Calculated properties

compound  space group  case  theory  remark  calculated smallest direct gap [eV]  experiment
AlBN2  P3m1  (11-20) surface, 10.0 Å film  HSEsol  -  3.875  -
CdZn4Se5  R3m  -  PBE  -  0.926  Cd0.2Zn0.8Se (alloy, zincblende, F-43m): band gap = 2.37 eV (film, 300 K, spectroscopic ellipsometry)
BiSbSeTe2  R3m, #160  2D form, 2 layers thick  HSEsol  -  0.737  -
Sn3MgO4  Pmm2, #25  2D form, 1L  HSE06@PBE  -  3.542  -
Zn3STe2  Cm  -  PBEsol  -  0.511  -
Zn5S2Se2Te  I-4m2, #119  -  HSE06  -  2.049  -
AlGaInAs3  Imm2, #44  -  PBE  -  0.510  -
indium gallium zinc oxide  R3m, #160  -  HSE06+D3(BJ)-ATM  -  2.788  InGaZnO4 (R-3m): band gap = 3.5 eV (single crystal)
(110) ZnMgO2 surface  P4/mmm, #123  10.7 Å slab  vdW-DF-C09  -  2.695  ZnMgO2 (alloy, P63mc): band gap = 4.5 eV (film)
GeSb2Se2Te2  R3m, #160  2D form, 2 layers thick  HSEsol  doubtful: the gap is so narrow that the bands may be crossed or inverted  0.222  -
(100) GaIn2P3 surface  I-4m2, #119  6.1 Å slab  HSE06@PBE  -  1.538  -
(100) BiLiSeTe surface  Pmn2_1, #31  4.4 Å slab  HSE06@PBE  -  1.835  -
(010) PbSnSTe surface  Cm, #8  4.4 Å slab  HSE06  -  1.957  -
(100) CsCNS surface  Pnma, #62  8.2 Å slab  PBE  -  4.060  -
(11-20) In2PSb surface  P3m1, #156  6.7 Å slab  HSE06  -  1.699  -
Zn2GeO4  I-42d  (110) surface, 10.1 Å film  HSE06@PBE  -  3.506  bulk Zn2GeO4 (R-3): band gap = 4.4 eV (powder, diffuse reflectance)
(10-11) trigonal tellurium surface  -  9.5 Å slab  HSE06  -  0.367  bulk Te (P3121): band gap = 0.34 eV (crystalline Te)
(010) Ga5InAs6 surface  Cm, #8  6.2 Å slab  LDA  doubtful: the result may owe much to the strain of another method's geometry  0.678  -
(100) AgLi2Sb surface  Cmcm, #63  12.1 Å slab  HSE06@PBE  -  0.752  -
14H-CdI2  P3m1  -  PBEsol+D3(BJ)  -  2.362  CdI2 (P63mc): smallest direct gap = 3.8 eV (at an unstated temperature, by optical reflectivity, on a single crystal)
(11-20) Zn2HgSeTe2 surface  P3m1, #156  8.6 Å slab  PBE  -  1.607  -
PbCdTe2  R3m  -  vdW-DF-cx  -  0.876  -
lanthanum orthotantalate  P2/c, #13  -  PBE0@PBE  -  6.938  -
Ga5P3As2  R3m, #160  -  PBE0  -  2.393  GaP0.6As0.4 (alloy, F-43m): smallest direct gap = 2.16 eV (polycrystal, 1e+17 carriers per cm³, 300 K, electroreflectance)